First-principles data

With DFT-HSE06, we obtain for Cu1 In1 S1 Se1 in Pmm2 (1 + 1 superlattice) an average volume per atom of 23 Å^3/atom.
With DFT-PBEsol, we obtain for Cu2 In1 Zr3 in P4/mmm an average volume per atom of 18 Å^3/atom.
Calculations on Pt1 Se4 Ta1 in P-3m1 (2 + 2 superlattice) with rev-vdW-DF2 yield an average volume per atom of 22 Å^3/atom.
Measurements on PtAl2 (Fm-3m) find a volume of 17.20 Å³/atom (diffraction). Calculations on fluorite-type PtAl2 in Fm-3m with MS-B86bl yield an average volume per atom of 17 Å^3/atom.
Calculations on W4RuRhAg2 in Pmma (2 + 2 superlattice) with PET-MAD-S 1.6 (machine-learned potential) yield an average volume per atom of 15 Å^3/atom.
Calculations on Ge1 Hf1 Ru1 in P-6m2 with MACE-MPA-0 (machine-learned potential) yield an average volume per atom of 17 Å^3/atom.
Calculations on GdYIn2Al4 in P4/mmm (2 + 2 superlattice) with PET-OMat-S (machine-learned potential) yield an average volume per atom of 21 Å^3/atom.
With DFT-r2SCAN, we obtain for ordered Cr2As0.5P0.5 in P4/nmm (2 + 2 superlattice) (remark: not the ground state; doubtful) an average volume per atom of 16 Å^3/atom.